Computed values

14H-SiC (space group P3m1, no. 156), -1.6% biaxial strain in the (0001) plane by GFN1-xTB (tight binding) → mean electron mass 0.64 electron masses [observed: unstrained SiC (α, wurtzite, P63mc): electron mass = 0.6 m_e]
W₂Co₂CuAl₃ (space group Pmmm, no. 47), at 12 GPa by PBE → density of states within about 0.2 eV of the Fermi level 0.722 states/eV per atom
In3P2As (space group P3m1), -0.75% biaxial strain in the (0001) plane by PBEsol → calculated smallest direct gap 0.311 eV
InGaAl4P6 (space group P3m1) by GLLB-SC → calculated band gap 2.12 eV
ordered Ge₀.₂₅Si₀.₇₅C (space group Cm, no. 8) by r²SCAN → lattice constant a 9.236 Å, lattice constant b 2.726 Å, lattice constant c 6.933 Å, density 3.912 g/cm³, mean distance to the nearest neighbour 1.762 Å, β of the conventional cell 94.80 °
Ba₂MnF₆ (space group Cmce, no. 64) by r²SCAN → net moment 0.00 μB per atom
HfZr₂SnS₈ (space group C2/m, no. 12), -3% biaxial strain in the (001) plane by PBE → lattice constant a 12.38 Å, lattice constant b 7.187 Å, lattice constant c 7.414 Å, density 4.449 g/cm³, mean distance to the nearest neighbour 2.554 Å, shortest distance from Sn to its first shell of neighbours 2.600 Å
SnO2, sheet, -1% uniaxial strain in its plane, at right angles to a shortest lattice vector by HSE06 → calculated band gap 4.53 eV
V₁₂AlSn₃ (space group Pmmm, no. 47), at 10 GPa by r²SCAN → lattice constant a 4.834 Å, lattice constant b 4.845 Å, lattice constant c 9.558 Å, density 7.377 g/cm³, mean distance to the nearest neighbour 2.436 Å, shortest distance from V to its first shell of neighbours 2.232 Å
HfS₃, atomically thin sheet by PET-MAD-S 1.6 (machine-learned potential) → mean in-plane Young's modulus of the sheet 92.55 N/m
NbZrSi₂O₈ (space group I-4m2, no. 119), +1.2% uniaxial strain along [001] by PBEsol → lattice constant a 6.571 Å, lattice constant c 5.989 Å, density 4.731 g/cm³, mean distance to the nearest neighbour 1.715 Å, shortest distance from Zr to its first shell of neighbours 2.130 Å, longest distance from Zr to its first shell of neighbours 2.255 Å
L12 Au₃Ni by EAM (force field) → volume 15.6 Å³ per atom
Al₂SiO₅ (space group Cmcm, no. 63) by PBE+D3(BJ) (remark: doubtful: it includes the strain energy of another functional's geometry) → energy of formation -2.88 eV per atom [observed: Al2SiO5 (sillimanite, Pnma): formation enthalpy = -2585.8 kJ/mol (298.15 K)]
CsGeI₂Br (space group Pmmm, no. 47), -1.6% biaxial strain in the (001) plane by SevenNet-0 (machine-learned potential) → energy relative to the unstrained cell 2.221 meV/atom, mean in-plane stress, positive in tension -0.564 GPa
HfReS₂Te₂ (space group Imm2, no. 44) by PBEsol → calculated band gap 0.00 eV
Ag₅AuSn₂ (space group Pmm2, no. 25) by PBE (remark: without LO-TO splitting) → top optical phonon 143 cm⁻¹
ordered Sc₀.₅In₀.₅N (space group P3m1, no. 156) by LDA → volume 14.2 Å³ per atom
RbK₂CrO₃ (space group C2/m, no. 12) by PBE+U → energy of formation -1.73 eV per atom
Ti3CN2 (space group P21/m), -2% biaxial strain in the (001) plane by GFN1-xTB (tight binding) → energy relative to the unstrained cell 10.18 meV/atom, mean in-plane stress, positive in tension -9.374 GPa
Li2O (space group Fm-3m) by PBEsol → calculated band gap 4.90 eV [observed: band gap = 8.0 eV]
Ti5Nb5Ge6 (space group Amm2), +1.2% uniaxial strain along [100] by CHGNet 0.3.0 (machine-learned potential) → volume 17.1 Å³ per atom
double perovskite Cs₂KInF₆, +1.5% shear strain between [110] and [001] by mBJ (remark: doubtful: the k-points may have missed a band edge, or a crossing of bands) → calculated band gap 8.28 eV
In₃PAs₂ (space group I-4m2, no. 119) by GFN1-xTB (tight binding) → elastic constant C44 21.37 GPa, Poisson's ratio (Hill average) 0.366, Vickers hardness (empirical estimate) 2.547 GPa, longitudinal speed of sound in a polycrystal 3.887 km/s, transverse speed of sound in a polycrystal 1.787 km/s, elastic Debye temperature 198.6 K
NiZrF₆ (space group Fm-3m, no. 225) by PBE → volume 16.5 Å³ per atom